According to r²SCAN, KIr(SO4)2 in C2/m has a V/N of 13.6 Å3/atom.
At the r²SCAN level, Mg2B3C in Pmm2 shows a V/N of 8.9 Å3/atom.
At the r²SCAN+rVV10 level, BaSr2As14 in P21/c shows a V/N of 26.6 Å3/atom.
Measurements on TlReO4 (P21/c) find a volume of 18.22 Å³/atom (diffraction). According to r²SCAN, TlReO4 in Pnma has a V/N of 18.5 Å3/atom.
According to r²SCAN, Li4Sr3Si2N6 in C2/m has a V/N of 12.2 Å3/atom.
According to r²SCAN, Ca2CSb in I4/mmm has a V/N of 26.0 Å3/atom.
As measured, MgAl2O4 (Fd-3m) has a volume of 9.45 Å³/atom (diffraction). At the HSE level, MgAl2O4 spinel shows a V/N of 9.4 Å3/atom.
According to r²SCAN+rVV10, BaPtP2 in Cmcm has a V/N of 23.6 Å3/atom.